DFT results

V₃Re₃Os₂B₄ (space group #6) / r2SCAN / shear modulus G: 178 GPa / Young's modulus (Y): 456 GPa
magnesium tin nitride (space group #26) / HSE06 / theoretical minimum direct band gap: 2.17 eV / crystal density: 5.15 g cm⁻³ / decomposition energy ΔEd (compound minus competing phases): -30 meV per atom [experiment: MgSnN2 (alloy, Fm-3m): band gap = 2.3 eV]
NaSbTeSe (space group #9) / HSE06+D3 / theoretical minimum direct band gap: 0.41 eV / crystal density: 5.26 g cm⁻³ / decomposition energy ΔEd (compound minus competing phases): 14 meV per atom
TlAgPbTe₂ (space group #166) / r2SCAN+rVV10 / crystal density: 8.23 g cm⁻³ / decomposition energy ΔEd (compound minus competing phases): 38 meV per atom / crystal binding energy relative to isolated atoms: 3.03 eV/atom
Be2NiS3 (space group P42/mmc) / r2SCAN / ΔEf: -0.92 eV/atom
TiNbRu2 (space group P4/mmm) / PBE / V/N: 15.3 A^3/atom
ScNb₂Si₂ (space group #139) / r2SCAN / net magnetic moment μ: 0.00 Bohr magnetons per atom
Zr2Pd3ZnIn2 (space group P-4m2) / r2SCAN / net magnetic moment μ: 0.00 Bohr magnetons per atom
KVO2 (space group I-42d) / r2SCAN+rVV10 / V/N: 15.2 A^3/atom
LiAuS (space group #138) / PBE / ΔEf: -0.72 eV/atom
CsLiBe₂As₂ (space group #164) / r2SCAN+rVV10 / ΔEf: -0.52 eV/atom
Ba3Ir4In4 (space group I-43m) / r2SCAN / net magnetic moment μ: 0.00 Bohr magnetons per atom
hcp elemental ruthenium (space group #194), (101̄2)-oriented surface / r2SCAN / vacuum work function: 4.59 eV [experiment: Ru (P63/mmc): work function = 4.6 eV (polycrystal)]
Zn₂SiS₄ (space group #121) / PBE / net magnetic moment μ: 0.00 Bohr magnetons per atom
Ca₄SeS₃ (space group #13) / r2SCAN+rVV10 / ΔEf: -2.44 eV/atom
Na₂AuTl (space group #62) / r2SCAN / crystal density: 7.58 g cm⁻³ / decomposition energy ΔEd (compound minus competing phases): -12 meV per atom / crystal binding energy relative to isolated atoms: 2.18 eV/atom / DOS at the Fermi level: 0.35 per eV per atom